First-principles data

lanthanum zirconate pyrochlore, manganese substituting for zirconium, site fraction 1/8; r2SCAN; net spin magnetisation per cell: 3 μ_B; maximum atom-resolved spin moment: 2.747 μ_B
La2CoNiO6 (No. 148), (11-20) slab, 8.1 Å slab; HSE06; maximum atom-resolved spin moment: 2.868 μ_B
anticotunnite lithium oxide; HSE06; lattice parameter a: 5.044 Å; unit-cell edge length b: 3.086 Å; lattice parameter c: 5.812 Å
AlSi2O6 (No. 21), gallium substituting for aluminum, site fraction 1/4; r2SCAN; lattice parameter a: 5.083 Å; unit-cell edge length b: 9.169 Å; lattice parameter c: 5.785 Å; average of the 4 shortest interatomic distances from the doping site: 1.808 Å; relative change in volume per atom: 0.722 %
HfNb11 (No. 65); PBEsol; cell volume per atom: 18 Å3/atom
Cu3Au-type VIr3, iron substituting for iridium, dopant: Fe, 16.7%; PBEsol+SOC; electronic density of states near the Fermi level (within about 0.4 eV): 0.812 states/eV per atom; net spin magnetisation per cell: 1.139 μ_B; maximum atom-resolved spin moment: 1.580 μ_B; highest atom-resolved orbital moment mL in absolute value: 0.060 μ_B
Zr2V3Pt (P63/mmc); PBEsol; formation enthalpy: -0.4 eV/atom
tetragonal lanthanum vanadate (No. 141), titanium substituting for vanadium, site fraction 1/6; vdW-DF-cx; net spin magnetisation per cell: 0.998 μ_B; maximum atom-resolved spin moment: 0.160 μ_B
TaAl2C2 (No. 194), neutral boron in an interstitial position, 40-atom simulation cell; r2SCAN (remark: doubtful: the average over energy may be far from the value at the Fermi level itself, and can even change the other way); electronic density of states near the Fermi level (within about 0.4 eV): 0.215 states/eV per atom
ordered Cu3In0.5Ga0.5 (No. 187); r2SCAN; electronic density of states near the Fermi level (within about 0.4 eV): 0.288 states/eV per atom
NbPtB (Cmcm), neutral B vacancy, 30-atom cell, from the pure elements; PBEsol; energy of formation: 2.6 eV
zinc molybdate (ZnMoO4) (No. 13); r2SCAN; lattice parameter a: 4.677 Å; unit-cell edge length b: 5.741 Å; lattice parameter c: 4.870 Å; vs measured: a = 4.699, b = 5.749, c = 4.904 Å (powder X-ray diffraction, on the paper's own axes)
Sr2Ni3 (P-3m1), (11-20) surface, 8.1 Å film; SG4; electronic density of states near the Fermi level (within about 0.2 eV): 1.218 states/eV per atom
SnSi4C3Ge2 (No. 44), atomically thin sheet, thickness 1 layer; MACE-MPA-0 (machine-learned potential) (remark: doubtful: it includes the strain energy of another functional's geometry); formation enthalpy: 0.2 eV/atom
KMgZn3Bi3 (No. 160); HSE06 (remark: doubtful: it includes the strain energy of another functional's geometry); ΔE_mix vs. R-3m KMg4Bi3 and R-3m KZn4Bi3: -13.45 meV/atom
Sr2MgRh4Ge3 (C222), Bi substituting for Ge (4-fold site), 1 in 9; r2SCAN+SOC; electronic density of states near the Fermi level (within about 0.4 eV): 0.420 states/eV per atom